Simulation summary

IrPd2Zr3 (Cmmm, orthorhombic) by r2SCAN meta-GGA -> shear modulus of elasticity 26.2 GPa, E-modulus 74.6 GPa, Poisson ratio (ν) 0.42, theoretical density 10.2 g/cm^3, modulus of hydrostatic compression 155 GPa, elastic anisotropy index Aᵁ 1.1
Fe2MnO24P6Sb2 (R-3, rhombohedral) by r²SCAN+U -> shear modulus of elasticity 48.6 GPa, E-modulus 119 GPa, Poisson ratio (ν) 0.23, theoretical density 3.69 g/cm^3, modulus of hydrostatic compression 68.6 GPa, elastic anisotropy index Aᵁ 0.77
EuH6IrRb (F-43m, cubic) by r2SCAN meta-GGA -> shear modulus of elasticity 15.4 GPa, E-modulus 40.5 GPa, Poisson ratio (ν) 0.31, theoretical density 5.94 g/cm^3, modulus of hydrostatic compression 36.4 GPa, elastic anisotropy index Aᵁ 0.22
D022-scandium trialuminide (I4/mmm, tetragonal) by r2SCAN meta-GGA -> shear modulus of elasticity 73.1 GPa, E-modulus 172 GPa, Poisson ratio (ν) 0.18, theoretical density 2.97 g/cm^3, modulus of hydrostatic compression 89.5 GPa, elastic anisotropy index Aᵁ 0.26 [measured: ScAl3 (L1_2, Pm-3m): shear modulus = 68 GPa (298 K), bulk modulus = 99 GPa (298 K); ScAl3 (Pm-3m): Young's modulus = 166 GPa (295 K), Poisson's ratio = 0.201, density = 3.032 g/cm³ (X-ray density)]